Computed values

formula  space group  system  experiment  functional  theoretical band-gap energy [eV]
Na$_5$Mg$_{10}$In$_4$GaTe$_{20}$  I-4, #82  -  -  HSE06  2.69
Li$_3$NbS$_4$  P-43m, #215  -  -  HSE06  3.80
tetragonal STO  I4/mcm, #140  -  band gap 3.22 eV (perovskite, single crystal, 8 K, photoluminescence)  HSE06  3.38
chalcopyrite BeSiAs$_2$  -  -  -  B3LYP  2.30
Ba$_3$Ge$_4$Te  I4/mcm, #140  -  -  DD-r2SCANH with spin-orbit coupling  1.10
CuZn$_7$Ge$_8$O$_{23}$F  Pm, #6  non-spin-polarized  -  r2SCANh  0.53
HgTe  P3221  -  HgTe (F-43m): band gap 0.0 eV (300 K)  HSE06+D3  0.84
GdInBr$_6$  C2, #5  -  -  HSE06  3.70